DFT results

1. Y3ScO6 in No. 148: TPSS computed band gap Eg 4.76 eV
2. TiCu in No. 156: EAM (force field) volume 15.3 Å^3/atom [experiment: TiCu (P4/mmm): volume 14.08 Å³/atom (diffraction)]
3. VTaSi4 in No. 38, cell parameters taken from TiTaSi4: PBE density of electronic states g(E) within roughly 0.2 eV on either side of the Fermi level 0.567 states/eV per atom
4. ScAl2N3 in No. 186, cell parameters taken from GaAl2N3: r2SCAN hole effective mass mh* harmonically averaged over directions 1.714 m_0
5. Pb2TiSnO6 in No. 123: HSE06 computed band gap Eg 3.08 eV
6. CoNiSi in No. 156: rSCAN density of electronic states g(E) within roughly 0.2 eV on either side of the Fermi level 0.702 states/eV per atom
7. Sc2InN3 in No. 139, (001) biaxial strain, ε∥ = -1.5%, ε⊥ = 0: HSE03 computed smallest valence-to-conduction band gap at the same k-point 1.403 eV
8. BaAg5 in P6/mmm, -1.6% biaxial strain in the (0001) plane: PBEsol volume 21.3 Å^3/atom [experiment: unstrained BaAg5 (P6/mmm): volume 22.42 Å³/atom (diffraction)]
9. TaAg in No. 65, cell parameters taken from WAg: r2SCAN density of electronic states g(E) within roughly 0.2 eV on either side of the Fermi level 0.622 states/eV per atom, mean magnitude of the group velocity on the Fermi surface 6.335 10⁵ m/s
10. ScGaAl2O6 in No. 146, [0001] axis strained uniaxially by +1%: PBEsol a-axis lattice constant 4.969 angstrom, lattice constant c 13.38 angstrom, theoretical density 4.609 g/cc, average nearest-neighbor distance ⟨dNN⟩ 1.902 angstrom, smallest first-neighbour distance of gallium 1.950 angstrom, d_max from Ga to its first coordination shell 2.078 angstrom
11. FeCo3 in No. 47: EAM (force field) volume 11.2 Å^3/atom
12. rock-salt ZrN in Fm-3m, +3% biaxial strain in the (001) plane: r2SCAN lowest zone-center optical phonon frequency (negative if imaginary) 408.8 cm^-1
13. MgY2O4 in No. 139: LDA computed band gap Eg 3.02 eV
14. Cu2CdSnO4 in No. 162: r2SCAN formation energy from the elements -1.14 eV/atom
15. TiCrCo2Sb2 in R3m, +1% uniaxial strain along [11-20]: SevenNet-0 (machine-learned potential) energy relative to the unstrained structure 0.470 meV/atom, axial stress under uniaxial loading (tensile positive) 0.897 GPa
16. In3BN4 in No. 156: HSE06@PBE computed smallest valence-to-conduction band gap at the same k-point 1.219 eV